DFT results

| compound | symmetry | system | functional | theoretical band gap [eV] | measured |
|---|---|---|---|---|---|
| Al2Se2ClBr | Cm, monoclinic | - | rVV10 | 2.84 | - |
| Pb5S2Se3 | I4/mmm, tetragonal | +1.5% (001) biaxial strain | HSE06 | 0.87 | - |
| Ta2CB | P-3m1 | on the lattice of Ta2CN | HSEsol+SOC | 0.00 | - |
| Cr8N | Fm-3m | - | r2SCAN | 0.00 | - |
| 3R-MoSe2 | R3m | -0.75% uniaxial strain along [11-20] | PBEsol+DMFT | 0.93 | MoSe2 (3-layer polytype, R3m): optical gap 1.4 eV (nanostructure, 2 layers, 4 K, photoluminescence) |
| Ti2GaN | R-3m, rhombohedral | at 10 GPa | HSE06 | 0.00 | - |
| MnHg3Se4 | P-42m | - | HISS | 0.97 | - |
| TiPd2 | I4/mmm, tetragonal | uniaxial strain ∥ [100]: +1% | LDA | 0.00 | - |
| Ga5P2As3 | Imm2 | - | r2SCAN+D3(BJ) | 1.44 | GaAs0.6P0.4 (alloy, F-43m): band gap 1.91 eV (300 K) |
| MgLiVO4 | Cmcm, orthorhombic | at 5 GPa | r2SCAN | 3.73 | MgLiVO4 (Cmcm) at ambient pressure: band gap 3.43 eV (powder, UV-Vis diffuse reflectance) |
| NaCa2AgBr6 | R3, rhombohedral | - | HSE06 | 4.59 | - |
| W3MoC4 | Amm2, orthorhombic | - | HSE12s+SOC | 0.00 | - |